DFT results

[r²SCAN0] cubic perovskite CsCaCl3 (space group Pm-3m): enthalpy of formation = -2.66 eV per atom
[r²SCAN+rVV10] Nd₃Cu₃As₄ (space group I4̄3d, cubic): enthalpy of formation = -1.00 eV per atom
[r²SCAN+rVV10] LaOSe (space group I41/acd): enthalpy of formation = -2.87 eV per atom
[DFT (r2SCAN)] Na3Ni4O8(O2) (space group Cm): enthalpy of formation = -1.10 eV per atom
[DFT-PBE] KScTe₂ (space group R3̄m, rhombohedral): enthalpy of formation = -1.26 eV per atom
[DFT (r2SCAN)] Cs₂GeSe₃ (space group C2/m, monoclinic): enthalpy of formation = -1.07 eV per atom
[r²SCAN+rVV10] BeHF (space group P1̄, triclinic): enthalpy of formation = -1.77 eV per atom
[r²SCAN+rVV10] Fe(IO₃)₃ (space group P6₃, hexagonal): enthalpy of formation = -0.60 eV per atom
[DFT (r2SCAN)] AcCo₂Ge₂ (space group I4/mmm, tetragonal): enthalpy of formation = -0.47 eV per atom
[DFT (r2SCAN)] Li₃FeP₂ (space group Pn3̄m, cubic): enthalpy of formation = -0.54 eV per atom
[DFT (r2SCAN)] BaCaMg2 (space group P4/mmm): enthalpy of formation = -0.06 eV per atom
[DFT-PBE] Zr2Ga (space group I4/mcm): enthalpy of formation = -0.47 eV per atom; vs experiment: formation enthalpy = -160 kJ/mol (give or take 0.022, by direct synthesis calorimetry)
[DFT-PBE] BaAuPb (space group P-62m): enthalpy of formation = -0.61 eV per atom
[DFT (r2SCAN)] Li₂ZnB₂ (space group R3̄m, rhombohedral): enthalpy of formation = -0.12 eV per atom
[DFT-PBE] MnO(SO4) (space group C2/c): enthalpy of formation = -1.32 eV per atom
[DFT (r2SCAN)] RbRaBr₃ (space group Pnma, orthorhombic): enthalpy of formation = -2.27 eV per atom
[r²SCAN+U] SrCoF₅ (space group C2/c, monoclinic): enthalpy of formation = -3.06 eV per atom
[r²SCAN+rVV10] Na₂Ta₃Cl₉ (space group C2/m, monoclinic): enthalpy of formation = -1.73 eV per atom
[r²SCAN+rVV10] NpTeSe (space group Immm, orthorhombic): enthalpy of formation = -1.49 eV per atom
[r²SCAN+rVV10] tolbachite (CuCl₂): enthalpy of formation = -0.80 eV per atom; vs experiment: formation enthalpy = -52.3 kcal/mol (298 K)
[DFT-PBE] half-Heusler YAuSn: enthalpy of formation = -0.88 eV per atom
[DFT-PBE] TlBaTaSe₄ (space group P2₁/m, monoclinic): enthalpy of formation = -1.09 eV per atom
[DFT (r2SCAN)] Mn5Fe4Co6Si5 (space group I-4): enthalpy of formation = -0.34 eV per atom
[DFT (r2SCAN)] Li₂Gd₂GaGe (space group P6̄m2, hexagonal): enthalpy of formation = -0.55 eV per atom
[DFT-PBE] PbGeTeS (space group Pc): enthalpy of formation = -0.30 eV per atom
[DFT (r2SCAN)] Zr₂NbN₂ (space group P4/nmm, tetragonal): enthalpy of formation = -1.55 eV per atom
[DFT (r2SCAN)] Nb₃Mn₂FeB₃ (space group Cmcm, orthorhombic): enthalpy of formation = -0.53 eV per atom
[r²SCAN+U] CeYSc₂O₆ (space group P2₁/m, monoclinic): enthalpy of formation = -3.91 eV per atom
[DFT (r2SCAN)] Na₂HfF₆ (space group Fddd, orthorhombic): enthalpy of formation = -3.63 eV per atom
[r²SCAN+rVV10] Cs4Co2Fe2O9 (space group C2): enthalpy of formation = -1.59 eV per atom
[DFT-PBE] Lu₄Os₇Ge₆ (space group Im3̄m, cubic): enthalpy of formation = -0.39 eV per atom
[DFT-PBE] Pd3Si (space group Pnma): enthalpy of formation = -0.61 eV per atom; vs experiment: formation enthalpy = -0.65373 eV/atom